Simulation summary

| formula | symmetry | system | method | remark | result | measured |
|---|---|---|---|---|---|---|
| wurtzite CdTe | P63mc | - | GW (G0W0@PBE) | - | computed smallest direct gap 1.280 eV | CdTe (wurtzite, P63mc): band gap = 1.53 eV (nanostructure, micro-photoluminescence) |
| HfTe2 | P-3m1 | - | PBE+D3(BJ) | - | density 8.411 g/cm³; mean distance to the nearest neighbour 2.870 Å; lattice constant a 3.882 Å; lattice constant c 6.560 Å; mean distance from the Hf site to its 6 nearest neighbours 2.870 Å | a = 3.95, c = 6.66 Å (hexagonal) |
| B2NP | P-6m2 | under an applied pressure of 3 GPa | LDA | - | mean electron effective mass 0.07 electron masses | - |
| Ga4PAs3 | Amm2 | +1.5% biaxial strain in the (001) plane | LDA | - | hole mass (harmonic mean over directions) 0.063 m_e | - |
| PPbSY | P4/mmm | +1.2% isotropic strain within the (001) plane | r²SCAN | - | density of states within about 0.2 eV of the Fermi level 0.047 states/eV per atom; energy relative to the unstrained cell 4.133 meV/atom; mean in-plane stress, positive in tension 2.249 GPa | - |
| CrCu2O4 | C2/c | - | vdW-DF-cx | doubtful: the cells may be in different spin or electronic states, so their differences needn't come from the stated change | spin polarisation near the Fermi level 33.59 %; largest spin moment on one atom 1.685 μB | - |
| CSi | P-6m2 | [1-100] axis strained uniaxially by +1% | r2SCAN+rVV10 | doubtful | hole mass (harmonic mean over directions) 0.751 m_e | unstrained CSi (6H, P63mc): hole mass = 1 m_e |
| Al3Ga4InN8 | Cm | - | PBE | - | lattice constant a 11.87 Å; lattice constant b 3.222 Å; lattice constant c 11.20 Å; density 5.151 g/cm³; mean distance to the nearest neighbour 1.942 Å; β of the conventional cell 117.9 ° | - |
| wurtzite AsIn | P6_3mc | -1% isotropic strain within the (0001) plane | GFN1-xTB (tight binding) | - | volume 27.8 Å³ per atom | unstrained AsIn (F-43m): volume = 27.79 Å³/atom (diffraction) |
| wurtzite OZn | P6_3mc | [1-100] axis strained uniaxially by -1% | Tersoff (force field) | - | volume 11.8 Å³ per atom | unstrained OZn (P63mc): volume = 11.80 Å³/atom (diffraction) |
| PbSeSn2Te2 | P2_1/m | - | PBEsol | doubtful: it includes the strain energy of another functional's geometry | formation energy -0.34 eV per atom | - |
| C2HfO8Zr | I-4m2 | under an applied pressure of 1.5 GPa | PBEsol | - | mean electron effective mass 1.66 electron masses | - |
| As3Hg6P | R-3m | - | PET-MAD-S 1.6 (machine-learned potential) | - | formation energy 0.40 eV per atom | - |
| AlInSb2 | P-4m2 | - | revPBE+D3(BJ) | - | volume 31.3 Å³ per atom | - |
| CoCu2Al6 | I4/mmm | at 3 GPa | LDA | - | volume 14.6 Å³ per atom | - |
| TiTaMo4 | P2/m | +1.5% biaxial strain in the (001) plane, other dimensions held | LDA | - | density of states within about 0.2 eV of the Fermi level 0.746 states/eV per atom; energy relative to the unstrained cell 11.82 meV/atom; mean in-plane stress, positive in tension 7.796 GPa | - |